Calculated properties

With HSE06@PBE, we obtain for NaBiS2(010) in Fdd2 (5.8 Å thick) a theoretical band gap of 1.54 eV. In experiments on NaBiS2 (alloy, Fm-3m), the band gap is 1.4 eV (nanostructure, optical absorption).
With GGA-PBE, we obtain for GaAl4As5(100) in Imm2 (8.1 Å thick) a surface energy of 0.68 J/m2.
Calculations on MoN in P6_3/mmc with revPBE yield a density of states within about 0.4 eV of the Fermi level of 0.429 states/eV per atom.
With PET-MAD-S 1.6 (machine-learned potential), we obtain for TaNb2V3N6 in P-6 a shear modulus (Hill average) of 187.2 GPa, a Young's modulus (Hill average) of 465.6 GPa, an elastic constant C11 of 543.7 GPa, an elastic constant C12 of 216.4 GPa, an elastic constant C13 of 138.2 GPa and an elastic constant C33 of 650.7 GPa.
Calculations on PbSnSe2(11-20) in R-3m (4.3 Å thick) with HSE yield a theoretical band gap of 1.83 eV.
With GGA-PBEsol, we obtain for CoAl7(110) in P2/m (9.6 Å thick) a work function of 4.15 eV.
Calculations on CsCl-type FeAl(110) (4.0 Å thick) with LDA yield a work function of 4.61 eV.
With GGA-PBE, we obtain for Nb3WSi8(010) in Immm (4.1 Å thick) a density of states within about 0.2 eV of the Fermi level of 0.961 states/eV per atom.
Calculations on the (110) surface of zinc-blende HgSe in F-43m (4.3 Å film) with LDA yield an ionization energy of 5.58 eV. When HgSe (F-43m) is measured, the ionisation energy is 5.8 eV (photoelectric threshold).
Calculations on In2Ga2AlAs5(11-20) in R3m (8.2 Å thick) with GGA-PBEsol yield a mean distance to the nearest neighbour of 2.476 Å, a distance between the film's outermost nuclei of 7.087 Å and a shortest distance between two atoms of 2.424 Å.
With GGA-PBEsol, we obtain for Li2ClBr(11-20) in P3m1 (8.0 Å thick) (remark: doubtful) a mean distance to the nearest neighbour of 2.335 Å and a shortest distance between two atoms of 2.258 Å.
Calculations on a neutral vacant Ga site in GaAlNAs in P3m1 (36 atoms per supercell) with GGA-PBE yield a density of states within about 0.4 eV of the Fermi level of 0.177 states/eV per atom.
Calculations on the (001) surface of ZrGeO4 in I41/a (5.3 Å film) with r²SCAN yield a surface energy of 1.11 J/m2.
With LDA, we obtain for Sc4InN5 in C2/m a hole mass (harmonic mean over directions) of 0.506 m_e.
Calculations on Rb2SnF6(10-10) in P-3m1 (10.7 Å thick) with LDA (remark: doubtful: it includes the strain energy of another functional's geometry) yield a surface energy of 0.25 J/m2.
With MACE-MPA-0 (machine-learned potential), we obtain for a neutral vacant Al site (4-fold site) in Al2NP in P3m1 (36-atom supercell, elemental reference states) a defect formation energy of 2.61 eV.
Calculations on a neutral O vacancy (next to 2 Zr) in HfZrO4 in P-4m2 (under +2.4% of biaxial strain in the (001) plane, 24-atom cell, from the pure elements) with MACE-MPA-0 (machine-learned potential) yield a defect formation energy of 5.71 eV.
Calculations on a neutral Si-on-Zn antisite defect (site 2 of 2) in ZnSiO3 in Cm (30 atoms per supercell) with HSE06@PBE yield a theoretical widest gap near the Fermi level of 3.325 eV and a theoretical gap between filled and empty levels of 3.325 eV.
With PBE+D3(BJ), we obtain for Br substituting for S (next to 3 Sn) in HfSn2S6 in C2/m (1 in 18) a lattice constant a of 13.37 Å, a lattice constant b of 3.636 Å, a lattice constant c of 8.740 Å, a mean distance from the doped site to its 3 nearest neighbours of 2.866 Å and a change in volume per atom of 2.300 %.
Calculations on Cd2P3I in C2/c with GGA-PBE (remark: doubtful: it includes the strain energy of another functional's geometry) yield an energy of formation of -0.28 eV/atom.
Calculations on In3GaN3As in P3m1 with GGA-PBEsol yield a volume of 17.0 Å³/atom.
With r²SCAN, we obtain for the (001) surface of CaBi2 in Cmcm (4.5 Å film) (remark: doubtful) a density of states within about 0.2 eV of the Fermi level of 0.849 states/eV per atom.
Calculations on WP2 in P-6m2 with r²SCAN yield a volume of 16.5 Å³/atom. In the lab, WP2 (Cmc21) shows a volume of 14.64 Å³/atom (diffraction).
Calculations on W3Mo(010) in Immm (6.7 Å thick) with GGA-PBEsol yield a work function of 4.89 eV.